Crystal & Space group & lab value & Method & Result \\
\hline
BiUO4 & No. 166 & - & r2SCAN+U & net magnetization 0.17 Bohr magnetons per atom \\
Cs2InGaCl6 & Fm-3m & - & r2SCAN+rVV10 & average volume per atom 30.3 Å³ per atom \\
Rb2Te3 & No. 71 & Rb2Te3 (Pnma): volume 40.83 Å³/atom (diffraction) & DFT-r2SCAN & average volume per atom 40.4 Å³ per atom \\
V2CH & P-3m1 & - & DFT-r2SCAN & shear elastic modulus 175 GPa; Young modulus 423 GPa \\
MgPdAl & No. 62 & - & DFT-r2SCAN & calculated density 5.23 g cm⁻³; energy above the lowest-energy combination of other phases 16 meV per atom; atomisation energy per atom 3.78 eV/atom; density of states at the Fermi level 0.33 per eV per atom \\
Co2GeO4 & Fd-3m & - & DFT-r2SCAN & spin polarisation of the current along its most favourable direction 0.0 %; maximal altermagnetic spin-splitting energy 0.00 eV; avg. altermagnetic splitting ΔE_avg 0.000 eV; energy of the lowest non-altermagnetic order relative to the lowest altermagnetic order -216.5 meV per magnetic atom \\
MnAs2O5 & No. 1 & - & r2SCAN+U & net magnetization 0.00 Bohr magnetons per atom \\
Li3GeBO5 & No. 4 & - & DFT-PBE & average volume per atom 9.3 Å³ per atom \\
Ni3Mn2TeO8 & No. 166 & - & r2SCAN+U & net magnetization 0.29 Bohr magnetons per atom \\
LiCo2As2 & No. 139 & - & DFT-r2SCAN & site magnetic moment (max.) 0.66 Bohr magnetons; magnetization 0.00 T; absolute value of the spin polarization at EF 0.0 %; E(lowest non-FM order) − E(FM) -7 meV per magnetic atom \\
Li2MgSn & Fm-3m & - & DFT-r2SCAN & formation energy from the elements -0.36 eV/atom \\
SmGa2 & P6/mmm & formation enthalpy -221.1 kJ/mol, or -0.7638 eV/atom (high-temperature direct synthesis calorimetry) & DFT-r2SCAN & formation energy from the elements -0.81 eV/atom \\